Computed values

r2SCAN gives palladium(110) (11.0 Å film) a density of states within about 0.2 eV of the Fermi level of 2.027 states/eV per atom.
PBEsol gives Ga4Al3BN4As4 (P3m1) a density of 4.849 g/cm³, a mean distance to the nearest neighbour of 1.957 Å, a lattice constant a of 7.031 Å, a lattice constant c of 5.810 Å, a mean distance from Al to its nearest neighbour of 1.871 Å and a mean distance from B to its nearest neighbour of 1.561 Å.
PBEsol predicts that a sheet of As2S3 has a calculated band gap of 2.25 eV.
PBE+D4 predicts that ordered AlTe0.5Se0.5 (R3m) has a calculated band gap of 0.82 eV.
PBE gives HfVGe(001) (I4/mmm) (21.6 Å film) a mean distance to the nearest neighbour of 2.652 Å, a distance between the film's outermost nuclei of 18.90 Å and a shortest distance between two atoms of 2.624 Å.
PBE gives ordered AlP0.75As0.25 (R3m) a lowest optical phonon at the zone centre (negative if imaginary) of 70.16 cm⁻¹.
PBEsol predicts that chromium tantalate(010) (Cmmm) (9.8 Å film) has a mean distance to the nearest neighbour of 1.937 Å, a distance between the film's outermost nuclei of 9.059 Å and a shortest distance between two atoms of 1.893 Å.
PBEsol gives boron-site silicon in a sheet of boron nitride (11.1% Si) (remark: doubtful) an ionization potential of 4.54 eV.
SevenNet-0 (machine-learned potential) predicts that a neutral boron interstitial defect in L12 VPt3 (32-atom cell, Pt-rich) has a formation energy of 0.49 eV.
PET-OMAD-S (machine-learned potential) predicts that a neutral tungsten vacancy (next to 2 Se and 4 Te) in WSeTe (Cm) (24-atom cell, from the pure elements) (remark: doubtful: it includes the strain energy of another functional's geometry) has a formation energy of 2.56 eV.
PET-OMat-S (machine-learned potential) predicts that a neutral Li interstitial in stishovite (SiO2) (P42/mnm) (24-atom cell, Si-rich) has a formation energy of 1.93 eV.
PBEsol predicts that Ti4CN3 (Pm-3m) has a lattice constant a of 4.226 Å.
LDA predicts that a neutral tellurium-on-germanium antisite (site 1 of 2) in ScGe2SbTe5 (P3m1) (36-atom cell, from the pure elements) (remark: doubtful: it includes the strain energy of another functional's geometry) has a formation energy of 1.29 eV.
WC predicts that the (11-20) surface of Cd2PCl (R3m) (4.3 Å film) has an electron affinity of 3.66 eV.
MACE-MPA-0 (machine-learned potential) gives Ti3Co2NiSi3(110) (Amm2) (5.2 Å film) a surface energy of 2.55 J/m2.
vdW-DF predicts that ordered Zr0.5Ti0.5N(110) (P4/mmm) (4.4 Å film) has a density of states within about 0.2 eV of the Fermi level of 0.516 states/eV per atom.
r²SCAN+SOC predicts that diamond cubic tin(311) (12.0 Å film, hydrogen-capped) (remark: doubtful: it includes the strain energy of another functional's geometry) has a surface energy relative to the bulk and H2 molecules of 0.608 J/m².
PBEsol predicts that an atomically thin sheet of TiSnS2Se2 (P2/m) (2 layers) has a work function of 5.93 eV.
MS2 gives L12 AuCu3 (remark: doubtful) a mean Fermi velocity of 8.218 10⁵ m/s.
r2SCAN predicts that Ca3Au(100) (Pnma) (11.7 Å film) (remark: doubtful: it includes the strain energy of another functional's geometry) has a surface energy of 0.67 J/m2.
PBEsol gives In3Ga2AlP6(100) (C2) (12.0 Å film) an electron affinity of 4.19 eV.
PBE predicts that the (010) surface of ZrGeO4 (Cmmm) (13.4 Å film) has a calculated band gap of 1.19 eV.
LDA predicts that a sheet of FeS (P4/nmm) (2 layers) (remark: doubtful) has a density of states within about 0.2 eV of the Fermi level of 0.496 states/eV per atom.
PBE+D3(BJ) predicts that an atomically thin sheet of bismuth telluride (R-3m) (3 layers) has an electron affinity of 4.45 eV. In the lab, Bi2Te3 (R-3m) shows an electron affinity of 5.2 eV.
PET-OMat-S (machine-learned potential) gives YScInN3 (Imm2) a shear modulus (Hill average) of 93.79 GPa, a Young's modulus (Hill average) of 235.7 GPa, a Poisson's ratio (Hill average) of 0.256, a longitudinal speed of sound in a polycrystal of 6.835 km/s, a transverse speed of sound in a polycrystal of 3.913 km/s and an elastic Debye temperature of 548.6 K.
PBEsol predicts that Hf2CoNi3Si4(010) (Cm) (5.6 Å film) has a calculated band gap of 0.00 eV.
vdW-DF gives clinoenstatite-type magnesium metagermanate(001) (7.7 Å film) an ionization potential of 6.36 eV.
PBEsol predicts that a (0001)-oriented film of silver (about 7 Å thick) (remark: doubtful) has a density of states within about 0.2 eV of the Fermi level of 0.301 states/eV per atom.
optB88-vdW predicts that B1 zirconium nitride(001) (4.6 Å film) has a density of states within about 0.2 eV of the Fermi level of 0.482 states/eV per atom.
PBEsol gives tetragonal hafnium oxide a volume of 10.9 Å³/atom. As measured, HfO2 (P21/c) has a volume of 11.53 Å³/atom (diffraction).
PBEsol predicts that Ti4HgPbC2 (P-6m2) has a density of states within about 0.2 eV of the Fermi level of 0.407 states/eV per atom, a shear modulus (Hill average) of 89.13 GPa, a Young's modulus (Hill average) of 220.7 GPa, an elastic constant C11 of 290.7 GPa, an elastic constant C12 of 86.88 GPa and an elastic constant C13 of 64.63 GPa.
optB88-vdW predicts that Si7C (P-43m) has a density of states within about 0.4 eV of the Fermi level of 0.068 states/eV per atom and an energy of mixing from C and Si in the Fd-3m structure of 168.1 meV/atom.